r2SCAN gives Sc₂Fe₃Al (space group #194) a shear modulus of 67 GPa and a Young's modulus of 166 GPa.
r2SCAN+U gives MgCrV(PO₄)₂(OH)₂ (space group #2) a shear modulus of 71 GPa and a Young's modulus of 175 GPa.
r2SCAN+rVV10 gives K₂Dy₄Cu₄S₉ (space group #12) a shear modulus of 38 GPa and a Young's modulus of 95 GPa.
r2SCAN predicts that Mn₂Ge (space group #194) has a shear modulus of 44 GPa and a Young's modulus of 114 GPa.
r2SCAN predicts that α-WSi₂ has a shear modulus of 208 GPa and a Young's modulus of 482 GPa. When it is measured, the shear modulus is 204 GPa and the Young's modulus is 438 GPa (tetragonal).
r2SCAN predicts that CdAlSbS (space group Pca21) has a shear modulus of 24 GPa and a Young's modulus of 63 GPa.
r2SCAN gives Cr₈Tc (space group #139) a shear modulus of 120 GPa and a Young's modulus of 276 GPa.
r2SCAN+rVV10 predicts that Lu₄AgHg₃ (space group #139) has a shear modulus of 37 GPa and a Young's modulus of 97 GPa.